DFT results

formula, symmetry, case, method, remark, result, measured
HfZr2SiO8, "C222, #21", -, PBEsol, -, formation energy -3.2 eV per atom, -
ScCu2InO4, "P-3m1, #164", -1% biaxial strain in the (0001) plane, PBEsol, -, lattice constant a 3.220 Å; lattice constant c 11.48 Å; density 5.652 g/cm³; mean distance to the nearest neighbour 1.894 Å; shortest distance from Sc to its first shell of neighbours 2.112 Å; longest distance from Sc to its first shell of neighbours 2.112 Å, -
In5P3Sb2, "Cm, #8", -, PBEsol, -, volume 29 Å³ per atom, -
ThGeSe, I4/mmm, +1.2% uniaxial strain along [100], r2SCAN, doubtful, density of states within about 0.2 eV of the Fermi level 0.143 states/eV per atom, -
MgCd3O4, "P3m1, #156", "+1% uniaxial strain along [0001], other dimensions held", PBE, -, "uniaxial stress, positive in tension 1.475 GPa", -
HfPtSi2, "Pmc2_1, #26", -3.6% biaxial strain in the (010) plane, r2SCAN, -, longest distance from Pt to its first shell of neighbours 2.559 Å; strain normal to the (010) plane 3.611 %, -
Ca2H2ClBr, "P4mm, #99", -2% biaxial strain in the (001) plane, GW (G0W0@PBE), -, calculated band gap 6.2 eV, -
HfZr2TiO8, P-4m2, -, r2SCAN, -, calculated band gap 2.7 eV, -
YScGa2N4, "R3m, #160", -, PBEsol, -, mean electron effective mass 0.31 electron masses, -
costibite CoSbS, -, -, PBEsol, -, lattice constant a 3.583 Å; lattice constant b 4.787 Å; lattice constant c 5.755 Å; density 7.158 g/cm³; mean distance to the nearest neighbour 2.316 Å; shortest distance from S to its first shell of neighbours 2.246 Å, "a = 3.608, b = 4.873, c = 5.852 Å (diffraction, on the paper's own axes), density = 6.89 g/cm³ (costibite, calculated from cell, X-ray)"
PdNiSi2, "Pmn2_1, #31", -1% biaxial strain in the (100) plane, PBE, -, longest distance from Ni to its first shell of neighbours 2.810 Å; strain normal to the (100) plane 1.319 %, -
CdHgSeTe, "R3m, #160", +3% biaxial strain in the (0001) plane, PBE+D3(BJ), -, lowest optical phonon at the zone centre (negative if imaginary) 22.06 cm⁻¹, -